InYCO (No. 186) / DFT-HSE06 / calculated electronic band gap 2.0 eV
ordered BaAl₀.₅Ga₀.₅SnH (No. 156), 2 + 2 superlattice / r2SCAN+D3(BJ) / calculated electronic band gap 0.8 eV
BaCdBiH (P4/nmm) / DFT-r2SCAN / calculated electronic band gap 0.2 eV
wolframite-type WMgO₄ / PBEsol+U / calculated electronic band gap 3.3 eV [experimental value: band gap = 4.06 eV (wolframite, monoclinic)]
TiS2 (R-3m) / MGGAC / calculated electronic band gap 0.4 eV [experimental value: TiS2 (C6, P-3m1): optical gap = 0.7 eV (298 K, Ti1+xS2, x near 0)]
intermetallic HfFe₄Zn (No. 216) / DFT-r2SCAN / calculated electronic band gap 0.0 eV
RuNb₅SiGe (No. 25), 1 + 1 superlattice / DFT-HSE06 / calculated electronic band gap 0.0 eV
CaMgGeSiN4 (I-4), 1 + 1 superlattice / WC / calculated electronic band gap 3.1 eV
ordered MgPtAl₀.₅Ga₀.₅ (No. 187), 1 + 1 superlattice / DFT-HSE06 / calculated electronic band gap 0.0 eV
Pb₃S₂I₂ (No. 12) / DFT-r2SCAN / calculated electronic band gap 1.8 eV
ordered Hf₀.₅Ti₀.₅V₃ (No. 99), 1 + 1 superlattice / r2SCAN+D3(BJ) / calculated electronic band gap 0.0 eV
V₂CSn MAX phase (No. 194) / MS2 / calculated electronic band gap 0.0 eV